crystal & space group & system & functional & remark & result & experiment \\
\hline
Ga2InScO6 & R3, no. 146 & Sn incorporated on the Ga sublattice (site 2 of 2), doped with 25% tin & r2SCAN meta-GGA & doubtful & M_tot per cell 0.080 μ_B; maximum atom-resolved spin moment 0.024 μ_B & - \\
AlIn2PAs2 & Cm, no. 8 & (010) facet, film 4.2 angstroms in thickness & RPBE+D3 & - & EA 3.4 eV & - \\
antifluorite disodium sulfide & Fm-3m, no. 225 & (110) facet, film 11.6 angstroms in thickness & HSE06@PBE & - & computed minimum vertical band gap 3.228 eV & - \\
Ru2NbTi & P4/mmm, no. 123 & ε_biaxial = +1%, strain plane (001) & TPSS & doubtful & density of states within about 0.4 eV of the Fermi energy 0.794 states/eV per atom & - \\
Ti2SiGe & C2/m, no. 12 & - & DFT-LDA & - & density of states within about 0.4 eV of the Fermi energy 0.666 states/eV per atom & - \\
WTa & Cmme, no. 67 & (010) facet, film 4.6 angstroms in thickness & r2SCAN meta-GGA & - & work function φ 4.7 eV & - \\
TiNb2CN2 & P-3m1 & - & RPBE & - & density of states within about 0.4 eV of the Fermi energy 0.435 states/eV per atom & - \\
hafnium titanate (HfTiO4) & P21/m, no. 11 & (010) facet, film 3.8 angstroms in thickness & optB88-vdW & - & EA 3.7 eV & - \\
BaSeS & Cc, no. 9 & (010) facet, film 9.9 angstroms in thickness & DFT (PBEsol) & doubtful: it includes the strain energy of another functional's geometry & γ_surf 0.6 J/m² & - \\
BiSbSTe2 & R3m & - & r2SCAN+rVV10 & - & me* 0.10 m₀ & - \\
In2GaAl3Sb6 & Cm & - & DFT-LDA & - & B0 53 GPa & - \\
GeFe2O4 & I41/amd, no. 141 & Al incorporated on the Ge sublattice, sublattice concentration 1/4 & DFT-LDA & - & density of states within about 0.4 eV of the Fermi energy 0.492 states/eV per atom; electron spin polarization in an energy window around EF -75.04 %; M_tot per cell 33 μ_B; maximum atom-resolved spin moment 3.596 μ_B & - \\
ZrTa2C3 & Immm & (001) surface, 19.3 Å film & optB86b-vdW & - & work function φ 4.5 eV & - \\
SiGe & Imm2, no. 44 & (010) facet, 7.9 Å film with H-terminated surfaces & HSE06@PBE & - & ionization energy 4.9 eV & - \\
copper silver sulfide (AgCuS) & Cmcm, no. 63 & (100) facet, film 5.8 angstroms in thickness & DFT (PBEsol) & - & γ_surf 0.4 J/m² & - \\
SnMg3 & P63/mmc, no. 194 & (0001) facet, film 7.8 angstroms in thickness & DFT (PBE) & doubtful: it includes the strain energy of another functional's geometry & γ_surf 0.5 J/m² & - \\
NbRuO4 & Cmmm, no. 65 & N incorporated on the O sublattice (next to 2 Nb and 1 Ru), sublattice concentration 1/16 & PW91 & doubtful: it includes the strain energy of another functional's geometry & substitution energy 2.5 eV & - \\
Ga2S2Te & I41md, no. 109 & neutral vacant S site, calculated in a cell of 40 atoms & HSE06@PBE & - & computed maximum bandgap in the neighbourhood of the Fermi energy 2.332 eV; computed gap between the highest occupied and lowest unoccupied levels 2.332 eV & - \\
copper(I) chromite (CuCrO2) & C2/m, no. 12 & - & vdW-DF-cx & - & maximum atom-resolved spin moment 2.561 μ_B & CuCrO2 (R-3m): ordered moment 2.8 μB (for Cr, give or take 0.2, the largest moment of an elliptical helix, at 5 K, by neutron diffraction, on a single crystal) \\
CoNiB2 & Pmn21 & (100) surface, 8.9 Å film & r2SCAN+rVV10 & - & work function φ 5.4 eV & - \\
GeSb2Se4 & R3m, no. 160 & - & rev-vdW-DF2 & - & computed energy band gap 0.2 eV & - \\
rock-salt aluminium nitride & - & (001) facet, film 4.0 angstroms in thickness & DFT (PBE) & doubtful: it includes the strain energy of another functional's geometry & γ_surf 1.2 J/m² & - \\
AlBSb2 & R3m, no. 160 & neutral vacant Sb site (next to 3 Al and 1 B), calculated in a cell of 28 atoms & DFT (PBEsol) & - & density of states within about 0.4 eV of the Fermi energy 0.188 states/eV per atom & - \\
lithium bisulfide (LiHS) & Pmc21, no. 26 & P incorporated on the S sublattice (site 1 of 2), sublattice concentration 1/8 & HSE06@PBE & - & computed maximum bandgap in the neighbourhood of the Fermi energy 2.151 eV; computed gap between the highest occupied and lowest unoccupied levels 1.557 eV; M_tot per cell 1 μ_B; maximum atom-resolved spin moment 0.289 μ_B & - \\